Simulation summary

pyrite-type stannic oxide (Pa-3) was studied in r2SCAN (remark: without LO-TO splitting), where its highest phonon wavenumber at q = 0 (without LO–TO splitting) equals 656 cm^-1. In experiments on SnO2 (rutile, P42/mnm), the highest zone-centre phonon is 779.2 cm⁻¹ (powder, Raman). Within PET-MAD-S 1.6 (machine-learned potential), Ra2LaBiO6 (R-3) (remark: without LO-TO splitting) is found to have a highest phonon wavenumber at q = 0 (without LO–TO splitting) of 592 cm^-1. TiCu5 (Cmmm) was studied in MACE-MPA-0 (machine-learned potential) (remark: without LO-TO splitting), where its highest phonon wavenumber at q = 0 (without LO–TO splitting) equals 236 cm^-1. Within PBEsol, Pt3K2Te4 (Fmmm) is found to have a mean atomic volume of 29 Å³/atom. Within r2SCAN, V3AgCu (I4mm) is found to have an electron-phonon resistivity at 300 K of 47 micro-ohm cm. zinc-blende magnesium selenide (biaxially strained by +3% in the (110) plane) was studied in PBEsol, where its theoretical band-gap energy equals 2.1 eV. When unstrained MgSe (zinc blende, F-43m) is measured, the band gap is 4.05 eV (300 K). AlTaTi2C2 (P3m1) was studied in MACE-MPA-0 (machine-learned potential), where its ΔH_f equals -0.8 eV atom⁻¹. Within HSE06, VCrB2 (Amm2) (at 10 GPa) is found to have a mean density of states in a window of roughly ±0.2 eV centred on E_F of 0.340 states/eV per atom and an avg. Fermi velocity v_F of 5.084 10⁵ m/s. Within PBEsol, HgZn4Te3S2 (P1) is found to have a ΔH_f of -0.5 eV atom⁻¹. Ba5Te3SSe (Cm) was studied in HSE06, where its theoretical min. direct gap equals 2.709 eV. Within r2SCAN, ScK3Cl6 (R-3) (ε_[0001] = +1.6%, uniaxial) is found to have a wavenumber of the lowest-lying optical phonon at the Brillouin zone centre (negative if imaginary) of 55.10 cm^-1. Within OFR2, NbTi2Si2 (P4/mbm) (+3% [110] uniaxial strain, lateral dimensions fixed) is found to have a mean density of states in a window of roughly ±0.2 eV centred on E_F of 0.485 states/eV per atom, an E_strained − E_unstrained of 13.11 meV atom⁻¹ and a longitudinal stress in uniaxial tension (+) or compression (−) of 9.169 GPa. Within HSE12, TaCrSrBaO6 (F-43m) (remark: not the ground state) is found to have a largest atomic spin magnetic moment of 2.598 Bohr magnetons. Within HSE06, Ga2SiS (I-42d) (ε_[100] = -1%, uniaxial) is found to have a mean atomic volume of 22 Å³/atom. Within HSE06@PBE, rock-salt barium monotelluride (Fm-3m) (+3% biaxial (110) strain at constant perpendicular cell length) is found to have a theoretical min. direct gap of 2.620 eV. Within r2SCAN, SnAu2STe2 (P3m1) is found to have a mean atomic volume of 24 Å³/atom.